With HSE, we obtain for CoLiO₂ [Fd3̄m, cubic] a ΔE$_f$ of -1.70 eV atom⁻¹. In the lab, CoLiO2 (R-3m) shows a formation enthalpy of -679.6 kJ/mol (powder, 300 K).